DFT results

formula	symmetry	system	functional	result	measured
AlCl6I	C2, #5	-	rev-vdW-DF2	atomic volume 31 Å3/atom	AlCl6I (P21): volume = 28.75 Å³/atom (diffraction)
trimolybdenum phosphide	I-42m, #121	-	r2SCAN meta-GGA	Fermi velocity (RMS average) 2.27 10⁵ m/s	-
B6Eu3Rh8	Fmmm, #69	-	PBEsol with Hubbard-I f levels	calculated E_g in the Hubbard-I limit (zero or 4f-level-limited) 0.0 eV	-
CsBa2Ta3O10	P4/mmm	-	HSE06 hybrid DFT	calculated band gap E_g 3.4 eV	-
Ag16O5	P-42m, #111	-	r2SCAN, from the optical spectrum	Drude plasma frequency 1.82 eV	-
HLiO6V2	P2/c, #13	-	HSE06 hybrid DFT	calculated band gap E_g 3.9 eV	-
Li5Pb4Tl2	Immm, #71	-	r2SCAN+rVV10	enthalpy of formation -0.2 eV atom⁻¹	-
SrCa2Cu2N3	I4/mmm	-	r2SCAN meta-GGA	enthalpy of formation -0.6 eV atom⁻¹	-
Ge2LiP2	R-3m, #166	-	r2SCAN+rVV10	enthalpy of formation -0.2 eV atom⁻¹	-
AgGaSiTe4	I-4, #82	-	an optimally tuned hybrid (PBE-based, with a spin-orbit correction)	calculated direct–fundamental bandgap difference (optimally tuned hybrid functional) 0.26 eV	-
B2ScTc	Pnma, #62	-	r2SCAN meta-GGA	Fermi velocity (RMS average) 2.41 10⁵ m/s	-
La7Lu	Fm-3m	-	isotropic Eliashberg theory in PBEsol	superconducting T_c within the isotropic approximation to Eliashberg theory 8.0 K	-
shandite-type In2Rh3S2	-	-	r2SCAN meta-GGA	plasma energy ħω_p (r2SCAN) 3.05 eV; r2SCAN resistivity of a square wire of width 8 nm at 300 K 73.6 μΩ·cm; phonon-limited resistivity at 77 K from the Ziman formula (r2SCAN) 10.08 μΩ·cm; temperature coefficient of resistivity (TCR) due to electron-phonon scattering at 300 K, calculated with r2SCAN 0.36 % per K; Drude momentum relaxation time at T = 300 K calculated with r²SCAN 9.0 fs; ρ_max/ρ_min over crystal directions in r2SCAN 1.12	-
BSi2Ti6	P-62m, #189	-	r2SCAN meta-GGA	net magnetization 0.0 μB per atom	-
LiCuSb	F-43m	wavelength: 555, thickness: 10	DFT (PBEsol)	minimum ħω_p over polarizations 6.70 eV; ratio of the two largest principal plasma energies (smaller/larger) 1; width of the transparency window above the lowest plasmon 0.47 eV; reflectivity R(λ = 555 nm) 63 %; LSPR quality factor −ε′/ε″ (λ = 555 nm) 1.83; lightness L* 79	-
AuTeBr7	Cm	-	r2SCAN+D4	atomic volume 39 Å3/atom	-